Calculated properties

When TiSiS₄ (I4₁/amd) is calculated with r2SCAN (remark: doubtful), the average electron effective mass is 1.58 m0. When GaCuNiLa (R3m) (+3% strain along the [11̄00] axis, no transverse cell relaxation) is calculated with MACE-MPA-0 (machine-learned potential), the total energy per atom referenced to zero strain is 6.422 meV/atom and the applied uniaxial stress (σ > 0 for tension) is 3.441 GPa. When Al3Ni2 (Immm) is calculated with r2SCAN, the lowest zone-centre optic mode frequency (negative when imaginary) is 94.07 cm⁻¹. When Mn2CoSn (F-43m) (-1.2% uniaxial strain along [111]) is calculated with r2SCAN (remark: without LO-TO splitting), the highest phonon wavenumber at q = 0 (without LO–TO splitting) is 255 cm⁻¹. We ran LAK on K₂Sb₂SSe₃ (P1) and found that its E_f is -0.84 eV/atom. When Zn₂Si (Fm3̄m) is calculated with HSE06 (remark: without LO-TO splitting), the highest phonon wavenumber at q = 0 (without LO–TO splitting) is 231 cm⁻¹. We ran HSE06 on TiSe (P-6m2) (on the lattice of TiS) (remark: without LO-TO splitting) and found that its highest phonon wavenumber at q = 0 (without LO–TO splitting) is 369 cm⁻¹. We ran LDA on Fe₄TiZr (F4̄3m) (remark: doubtful) and found that its DOS within ~0.2 eV of EF is 1.144 states/eV per atom, its degree of spin polarisation around EF is -12.95 % and its maximum local spin moment is 1.706 μ_B. When NbB₂ (Pmmn) is calculated with MACE-MPA-0 (machine-learned potential), the E_f is -0.35 eV/atom. Measurements on NbB2 (P6/mmm) find a formation enthalpy of -251 kJ/mol (298 K). We ran LAK on RhIr₂ (Immm) and found that its DOS within ~0.2 eV of EF is 0.943 states/eV per atom and its average band velocity magnitude at EF is 5.596 10⁵ m/s. When Sn₃PbTe₂Se₂ (Cmmm) is calculated with revTPSS, the E_f is -0.39 eV/atom. We ran HSEsol on Cd₅Mg (P6̄2m) and found that its calculated band gap is 0.00 eV. We ran HSE12s on BiNaF₄ (I4₁/amd) (at the lattice parameters of AgBiF₄) (remark: without LO-TO splitting) and found that its highest phonon wavenumber at q = 0 (without LO–TO splitting) is 426 cm⁻¹. When ZnPdLa₂ (Amm2) is calculated with r2SCAN, the electrical resistivity at 300 K is 112.7 uOhm cm. When WPbF₆ (R3̄) is calculated with r2SCAN, the DOS within ~0.2 eV of EF is 1.789 states/eV per atom. When Sn3GeS4 (Pm) is calculated with LDA, the volume is 22.1 Å3/atom. When AlGaIn₂Se₄ (C2) (biaxially strained by +4.5% in the (001) plane) is calculated with LDA, the total energy per atom referenced to zero strain is 15.10 meV/atom and the average in-plane normal stress (+ tensile, − compressive) is 1.715 GPa. We ran optPBE-vdW on Mo₃Ge (P4/mmm) and found that its E_f is 0.15 eV/atom. In the lab, Mo3Ge (Pm-3n) shows a formation enthalpy of -21 kJ/mol, or -0.0544 eV/atom. When chalcopyrite AlCuSe₂ (biaxially strained by -2% in the (100) plane) is calculated with r2SCAN, the volume is 21.2 Å3/atom. Measurements on unstrained AlCuSe2 (I-42d) find a volume of 21.54 Å³/atom (diffraction). When Zn2Hg2SSe3 (P3m1) is calculated with r2SCAN+D3(BJ), the reciprocal of the direction-averaged inverse hole effective mass is 0.157 m0. We ran HSE06 on Sn₃RhIr₂Mn₃Ti₃ (Imm2) and found that its E_f is -0.28 eV/atom. We ran LDA on GaPt (P6₃/mmc) (at the lattice parameters of PtSn) and found that its DOS within ~0.2 eV of EF is 0.331 states/eV per atom and its average band velocity magnitude at EF is 7.926 10⁵ m/s. We ran PBEsol on BeTe (F-43m) (+1% uniaxial strain along [001]) and found that its mean κ_lat (T = 300 K) is 84.14 W/(m·K), its in-plane (⊥ c) lattice thermal conductivity at room temperature is 84.21 W/(m·K), its lattice thermal conductivity in the c direction at room temperature is 84.00 W/(m·K) and its κl,avg (300 K, no isotope scattering) is 172.9 W/(m·K). We ran PET-OMAD-S (machine-learned potential) on Pb2GeSn (P-4m2) and found that its Hill shear modulus is 14.20 GPa, its VRH Young's modulus is 37.87 GPa, its second-order elastic constant C11 is 60.04 GPa, its second-order elastic constant C12 is 22.43 GPa, its second-order elastic constant C13 is 31.31 GPa and its second-order elastic constant C33 is 50.44 GPa. We ran PET-OMat-S (machine-learned potential) on SrAg4In (F-43m) and found that its E_f is -0.23 eV/atom. We ran HSE06 on Ta₂MgO₆ (Imm2) and found that its calculated band gap is 4.51 eV. In the lab, Ta2MgO6 (P42/mnm) shows a band gap of 4.28 eV (absorption edge in optical transmission). When Al₄N₃P (Cm) is calculated with PBEsol+D3, the calculated band gap is 0.00 eV. When AgCuHgSiSe4 (I-4) is calculated with HSE06, the average electron effective mass is 0.10 m0. We ran SevenNet-l3i5 (machine-learned potential) on Li₂SrO₂ (I4₁/amd) (remark: without LO-TO splitting) and found that its highest phonon wavenumber at q = 0 (without LO–TO splitting) is 758 cm⁻¹. When vacancy-ordered double perovskite HfRb₂Cl₆ is calculated with PBEsol, the volume is 28.5 Å3/atom. We ran HSE06 on Ga₉Mo₂Ti (Fmmm) and found that its E_f is -0.23 eV/atom. When RhIr₂Fe (I4̄m2) is calculated with HSE06, the lowest zone-centre optic mode frequency (negative when imaginary) is 137.1 cm⁻¹.